CuAu4Sb4P8F47 in P1 by HSE06+D3 -> volume 16 Å³ per atom
monoclinic BiCuSc2Mo6O24 in P2_1, No. 4 by r²SCAN -> volume 17 Å³ per atom
monoclinic WPt3 in C2/m, No. 12 by r²SCAN -> volume 15 Å³ per atom
trigonal RbLaYPt6 in P-3m1, No. 164 by r²SCAN -> volume 20 Å³ per atom
tetragonal Ca4Bi2Al8Te13 in I-4, No. 82 by r2SCAN+rVV10 -> volume 34 Å³ per atom
antiperovskite Sr3PbN by r²SCAN -> volume 29 Å³ per atom
alpha-molybdenum disilicide in I4/mmm, No. 139 by r²SCAN -> volume 13 Å³ per atom [measured: volume = 13.42 Å³/atom (diffraction)]
monoclinic MoNiP6 in C2/m, No. 12 by r²SCAN -> volume 17 Å³ per atom